Computed values

Crystal & Space group & Method & Elastic constant C33 [GPa] & Elastic constant C44 [GPa] & Elastic constant C66 [GPa] & experimental value \\
\hline
rutile SnO2 & #136 & revPBE & 363 & 81.8 & 170 & C33 449.6 GPa (cassiterite (rutile structure), 298 K), C44 103.1 GPa (cassiterite (rutile structure), 298 K), C66 207.4 GPa (cassiterite (rutile structure), 298 K) \\
gray As & R-3m & r²SCAN+rVV10 & 28.1 & 39.1 & 45.3 & C33 58.7 GPa (trigonal, single crystal, 298 K), C44 22.6 GPa (α-As), C66 50 GPa (single crystal, ultrasonic pulse echo) \\
beta-AgI & P63mc & DFT (LDA) & 56.9 & 6.0 & 6.8 & C33 35.4 GPa (wurtzite, 298 K), C44 3.73 GPa (295 K), C66 3.99 GPa (wurtzite, 298 K) \\
perovskite KZnF3 & Pm-3m & PBE+D3 & 126 & 32.8 & 32.8 & C44 38.1 GPa \\
rock-salt CaSe & #225 & r²SCAN+D3 & 125 & 30.0 & 30.0 & - \\
Cd2SiO4 & Fddd & optB88-vdW & 264 & 21.3 & 39.2 & - \\
rock-salt KI & - & DFT-PBE & 24.2 & 3.8 & 3.8 & C44 3.7 GPa (rocksalt) \\
Ti2InC MAX phase & - & r²SCAN+D4 & 272 & 95.6 & 119 & - \\
LiF & #225 & r²SCAN+rVV10 & 147 & 68.2 & 68.2 & C44 63 GPa (rock-salt, single crystal, 293 K) \\
α-BiB3O6 & - & HSE06+D3 & 140 & 18.1 & 77.9 & - \\
BaMnF4 & #36 & B3LYP & 74.6 & 18.7 & 20.7 & - \\
body-centered orthorhombic BeH2 & - & PBE0 & 93.5 & 32.8 & 24.2 & - \\
half-Heusler ZrCoSb & - & PBE+D3 & 292 & 73.5 & 73.5 & - \\
LiCrGe2O6 pyroxene & - & DFT-HSE06 & 170 & 65.3 & 73.9 & - \\
RbTiO(PO4) & #33 & r²SCANh & 175 & 59.1 & 49.6 & - \\
cubic perovskite BaZrO3 & - & DFT-PBE & 291 & 83.6 & 83.6 & - \\